triclinic C4H10Br2CuN10 (P-1), P = 4 GPa | HSE06+D3(BJ) | mean atomic volume: 9 Å3/atom; vs measured: C4H10Br2CuN10 (P-1) at ambient pressure: volume 11.06 Å³/atom (295 K, diffraction)
monoclinic TaSn2S4Se2 (C2/m) | r²SCAN+rVV10 | mean atomic volume: 24 Å3/atom
monoclinic K2OsO2F4 (C2/m) | hybrid DFT (HSE06) (remark: doubtful: two programs disagree under PBEsol) | mean atomic volume: 16 Å3/atom
orthorhombic La2PdPtAu2Al4 (Amm2) | DFT (r2SCAN) | mean atomic volume: 20 Å3/atom
LuScTl2Se4 (P2/m) | WC | mean atomic volume: 26 Å3/atom
monoclinic Au4Ni3 (Cm) | DFT (PBEsol) | mean atomic volume: 14 Å3/atom
monoclinic ordered In0.125Al0.875As0.875P0.125 (Cm), P = 6 GPa | DFT (r2SCAN) | mean atomic volume: 22 Å3/atom
In4Al3P2As5 (R3m) | DFT (r2SCAN) | mean atomic volume: 25 Å3/atom
hexagonal ordered Mo0.5W0.5C (P-6m2) | DFT (r2SCAN) | mean atomic volume: 10 Å3/atom
Sr2Ni2As2N (C2/m), +2% uniaxial strain along [001] | DFT (r2SCAN) | mean atomic volume: 19 Å3/atom
trigonal AuIn2SnBi (P3m1), (0001) plane strained biaxially by -1.5% | PET-OMat-S (machine-learned potential) | mean atomic volume: 28 Å3/atom
tetragonal Cs2InF5 (P4/mmm), (001) plane strained biaxially by -1.5% | hybrid DFT (HSE06) | mean atomic volume: 24 Å3/atom
trigonal TiSn3SSe7 (P3m1), P = 1 GPa | DFT (LDA) | mean atomic volume: 23 Å3/atom
rhombohedral SrAlB2O6 (R-3), P = 2 GPa | DFT (LDA) | mean atomic volume: 10 Å3/atom
Ti3TaCo4Al4 (Pmm2), +0.5% biaxial strain in the (001) plane | DFT (PBEsol) | mean atomic volume: 14 Å3/atom
tetragonal Ga3NAs2 (I-4m2), (001) plane strained biaxially by -0.8% | PET-OMat-S+D3(BJ) (machine-learned potential) | mean atomic volume: 18 Å3/atom
Mg2CdGeS4 (Cm) | r²SCAN+rVV10 | mean atomic volume: 19 Å3/atom
XeF2 (I4/mmm) | HSE06+D3 | mean atomic volume: 23 Å3/atom
monoclinic WCoRu3 (Cm) | PET-OMat-S (machine-learned potential) | mean atomic volume: 14 Å3/atom
trigonal ordered HgS0.25Te0.75 (P3m1) | vdW-DF-cx | mean atomic volume: 32 Å3/atom
cubic Be3HgS4 (P-43m) | PET-OMat-S (machine-learned potential) | mean atomic volume: 17 Å3/atom
triclinic V9Se8 (P1) | PET-OMAD-S (machine-learned potential) | mean atomic volume: 16 Å3/atom
Au5ScS4 (P-1) | DFT (r2SCAN) | mean atomic volume: 21 Å3/atom
triclinic C16H2Br2F10N4 (P-1), P = 2 GPa | rVV10 | mean atomic volume: 11 Å3/atom; vs measured: C16H2Br2F10N4 (P-1) at ambient pressure: volume 12.45 Å³/atom (100 K, diffraction)
MgSn3O4 (P4mm), at 2 GPa | MACE-MPA-0+D3(BJ) (machine-learned potential) | mean atomic volume: 16 Å3/atom
trigonal antimony tritelluride (P-3m1) | SCAN+rVV10 | mean atomic volume: 33 Å3/atom; vs measured: Sb2Te3 (R-3m): volume 31.97 Å³/atom (302 K, diffraction)
trigonal ordered Mg0.5Cd0.5Se (P-3m1) | r²SCAN-L | mean atomic volume: 22 Å3/atom
C2H6Hg (P21/c) | r²SCAN+D3(BJ) | mean atomic volume: 11 Å3/atom
orthorhombic TaPd3 (Pmmn) | MS1 | mean atomic volume: 15 Å3/atom; vs measured: TaPd3 (I4/mmm): volume 15.01 Å³/atom (diffraction)
rhombohedral PtRu (R-3m) | SevenNet-l3i5 (machine-learned potential) | mean atomic volume: 15 Å3/atom
tetragonal LiYbTe2 (P4/mmm) | PET-OMat-S (machine-learned potential) | mean atomic volume: 28 Å3/atom
trigonal Ba2Li6In (P-3m1), ε_[0001] = -1.5%, uniaxial | HISS | mean atomic volume: 29 Å3/atom